Calculated properties

B-type yttrium sesquioxide
functional: HSEsol
theoretical largest energy gap near the Fermi level: 5.489 eV
theoretical highest occupied to lowest unoccupied eigenvalue gap: 5.489 eV
experimental value: Y2O3 (Ia-3): band gap = 5.6 eV (approximate value)

orthorhombic barium zirconium oxide (#65), neutral vacant oxygen site (site 2 of 2), +1.2% biaxial strain in the (110) plane, 30-atom supercell
functional: rev-vdW-DF2
theoretical largest energy gap near the Fermi level: 2.491 eV
theoretical highest occupied to lowest unoccupied eigenvalue gap: 0.000 eV
experimental value: undoped BaZrO3 (perovskite, Pm-3m): band gap = 5.0 eV (powder, optical spectroscopy)